Calculated properties

rhombohedral Hf2ZnMgO6 (No. 146), under an applied pressure of 6 GPa | HSE06@PBE | calculated band gap: 6.54 eV
trigonal CuAgIrMo (No. 156) | MACE-MPA-0 (machine-learned potential) | cell volume per atom: 15.2 Å3/atom
InB3P4 (P-43m) | revTPSS | frequency of the lowest Γ-point optical mode (negative values denote imaginary frequencies): 118.8 cm-1
tetragonal Al2YLaO6 (No. 123), keeping the LaYSc2O6 lattice | r2SCAN | calculated band gap: 3.27 eV
cubic Pb3Ca (No. 221) | PBE (remark: doubtful) | DOS near EF (about ±0.2 eV): 0.368 states/eV per atom | Fermi velocity averaged over the Fermi surface: 5.457 10⁵ m/s
hexagonal PdS (No. 194) | MACE-MPA-0 (machine-learned potential) | cell volume per atom: 16.7 Å3/atom [experimental value: PdS (P42/m): volume = 17.08 Å³/atom (diffraction)]
hexagonal MnCsI3 (No. 194), biaxial ε∥ = +1%, (0001) plane | LDA | magnetization M: 0.00 μB/atom
monoclinic CoOsSb4 (No. 10), biaxial ε∥ = -1%, (001) plane | LDA | lattice parameter along the a axis: 5.684 Å | lattice parameter b: 3.210 Å | length of lattice vector c: 6.519 Å | mass per unit volume: 10.28 g/cc | mean nearest-neighbour distance: 2.516 Å | minimum first-shell coordination distance d_min of Sb: 2.488 Å
tetragonal ordered Na0.8Li0.2F (No. 139) | PET-MAD-S 1.6 (machine-learned potential) | frequency of the lowest Γ-point optical mode (negative values denote imaginary frequencies): -154.9 cm-1
CaCdZn10 (P6/mmm), +3.6% uniaxial strain along [11-20] | MACE-MPA-0 (machine-learned potential) | cell volume per atom: 17.6 Å3/atom
rhombohedral ZnMgAsBr (No. 160) | MACE-MPA-0 (machine-learned potential) (remark: without LO-TO splitting) | ω_max(Γ): 340 cm-1
Sn4SiGe3 (P3m1) | PBEsol | lattice parameter along the a axis: 4.294 Å | length of lattice vector c: 14.05 Å | mass per unit volume: 5.333 g/cc | mean nearest-neighbour distance: 2.622 Å | minimum first-shell coordination distance d_min of Sn: 2.591 Å | maximum first-shell bond length around tin: 2.659 Å
InAlNSb (R3m) | LDA | lattice parameter along the a axis: 3.844 Å | length of lattice vector c: 19.57 Å | mass per unit volume: 5.523 g/cc | mean nearest-neighbour distance: 2.140 Å | minimum first-shell coordination distance d_min of N: 1.848 Å | maximum first-shell bond length around nitrogen: 1.848 Å
ordered In0.75Ga0.25Te, freestanding sheet | r2SCAN+D3(BJ) | conduction band minimum below the vacuum level: 4.11 eV
orthorhombic NaHZnSiO4 (No. 19), biaxial ε∥ = +0.75%, (100) plane | PET-OMAD-S (machine-learned potential) | cell volume per atom: 11.7 Å3/atom
cubic ordered Mg0.75Zn0.25O (No. 221) | rigid-ion Morse (force field) | frequency of the lowest Γ-point optical mode (negative values denote imaginary frequencies): 187.0 cm-1